With r²SCAN, we obtain for YZn<sub>2</sub>MoO<sub>6</sub> in I4<sub>1</sub>/acd a D<sub>calc</sub> of 5.64 g/cm^3, a signed distance to the hull of all other phases (positive above) of 117 meV atom⁻¹ and an E<sub>coh</sub> per atom of 5.28 eV/atom.
With r2SCANh, we obtain for LaTaON<sub>2</sub> in Pna2<sub>1</sub> a calculated band gap E<sub>g</sub> of 2.3 eV. As measured, LaTaON2 (alloy, C2/m) has a band gap of 1.9 eV (optical measurement).
Calculations on the Nb<sub>3</sub>Pd (210) surface in Pm-3n with r²SCAN yield a surface energy γ of 2.5 J m⁻².
With r2SCAN+rVV10, we obtain for Sc<sub>2</sub>VTe<sub>5</sub> in C2/c a V/N of 29 Å3/atom.